Ni2La2O5 (C2/c) by r2SCAN → volume 12.6 Å³ per atom
orthorhombic SiP2 (Pnma) by r2SCAN+D3(BJ) → volume 20.3 Å³ per atom; vs measured: SiP2 (Pa-3): volume = 15.28 Å³/atom (diffraction)